DFT results

Task: estimate the DFT (LDA) result for Mo4C2SiGe (P-6m2).
Answer: formation enthalpy -0.19 eV atom⁻¹

Q: What does DFT-PBEsol give for NaLi2AuI4 (I-42m, no. 121)?
A: The m_e* is 0.32 m₀.

Q: What does HSE12s+SOC give for Y4AgZn (P4/mmm, no. 123)?
A: The N(E) within ~0.2 eV of E_F is 0.847 states/eV per atom.

Q: What does DFT-HSE06 give for Ba2AuTlO4 (P4/mmm, no. 123) (on the lattice of Ba2AuInO4) (remark: doubtful)?
A: The calculated minimum direct band gap is 2.067 eV.

Task: estimate the PET-OMAD-S (machine-learned potential) result for orthorhombic magnesium silicon nitride (Pna21, no. 33) (+2.25% biaxial strain in the (100) plane, other dimensions held).
Answer: elastic strain energy 13.31 meV per atom and mean in-plane stress σ_∥ (positive = tensile) 8.518 GPa

Q: What does PET-MAD-S 1.6 (machine-learned potential) give for ordered BeCd0.5Zn0.5Se2 (Amm2, no. 38)?
A: The atomic volume is 21.2 Å3/atom.

Q: What does DFT-r2SCAN give for TiIr2Al (I4/mmm)?
A: The length of lattice vector a is 4.109 Å, the c is 6.745 Å, the mass density is 13.39 g/cc and the mean NN distance is 2.658 Å.

Q: What does HSE06+D3 give for MgGeO3 (P21/m)?
A: The length of lattice vector a is 5.521 Å, the lattice parameter b is 2.974 Å, the c is 7.464 Å, the mass density is 3.965 g/cc, the mean NN distance is 1.785 Å and the β angle of the conventional unit cell is 97.88 degrees.
As measured, MgGeO3 (ilmenite, R-3) has a density of 4.97 g/cm³.

Q: What does DFT-HSE06 give for HfPt4Se9Te (P3m1) (remark: doubtful: it includes the strain energy of another functional's geometry)?
A: The formation enthalpy is -0.63 eV atom⁻¹.

Task: estimate the DFT-r2SCAN result for AlCoIrNi (Pmmm, no. 47) (remark: doubtful).
Answer: atomic volume 12.3 Å3/atom

Task: estimate the PET-OMat-S+D3(BJ) (machine-learned potential) result for 2H-ScCuO2 (P63/mmc) (at 2.5 GPa).
Answer: atomic volume 12.5 Å3/atom
Experiment gives ScCuO2 (P63/mmc) at ambient pressure a volume of 12.79 Å³/atom (300 K, diffraction).

Q: What does MGGAC give for WOF3 (Cmcm, no. 63) (+0.8% biaxial strain in the (100) plane)?
A: The calculated band gap is 0.00 eV.

Q: What does DFT-PBEsol give for low-cristobalite aluminum phosphate (C2221, no. 20)?
A: The static ε_r is 3.9.
When AlPO4 (phase not stated) is measured, the static permittivity is 3 (microwave dielectric ceramic).

Task: estimate the DFT-r2SCAN result for Be3HgTe4 (P-43m, no. 215).
Answer: minimum optical phonon frequency ω_min at the Γ point (imaginary modes negative) 51.99 cm-1

Task: estimate the DFT-r2SCAN result for GaGeSb (R-3m).
Answer: N(E) within ~0.2 eV of E_F 0.061 states/eV per atom

Task: estimate the DFT-PBEsol result for In2B2AsP3 (P3m1, no. 156) (remark: without LO-TO splitting).
Answer: highest Γ-point phonon frequency 840 cm-1

Task: estimate the DFT-r2SCAN result for CsInBr3 (Imm2, no. 44) (remark: without LO-TO splitting).
Answer: highest Γ-point phonon frequency 230 cm-1

Task: estimate the WC result for BaPdInGa (R3m, no. 160).
Answer: atomic volume 26.2 Å3/atom

Q: What does DFT-HSE06 give for Mg3TaNb2Pt6 (Cmmm, no. 65)?
A: The atomic volume is 15.7 Å3/atom.

Task: estimate the DFT-PBEsol result for PdPt7Si4 (I-42m).
Answer: N(E) within ~0.4 eV of E_F 0.279 states/eV per atom

Q: What does r2SCAN+D3(BJ) give for InGeS3 (C2/m, no. 12) (-3% biaxial strain in the (001) plane, other dimensions held)?
A: The mean NN distance is 2.293 Å, the shortest S–X distance (X in the first shell) is 2.210 Å and the longest S bond length in the first coordination shell is 2.235 Å.

Task: estimate the r2SCAN+D3(BJ) result for Ar (Pm-3n) (at 1.5 GPa) (remark: doubtful: two programs disagree under rVV10).
Answer: minimum optical phonon frequency ω_min at the Γ point (imaginary modes negative) 35.59 cm-1

Task: estimate the HSE12s result for Li2MgCd (Fm-3m) (on the lattice of Li2MgIn).
Answer: calculated band gap 0.00 eV

Q: What does rVV10 give for ScZnAlO4 (R3m, no. 160) (-1.2% uniaxial strain along [0001])?
A: The atomic volume is 11.2 Å3/atom.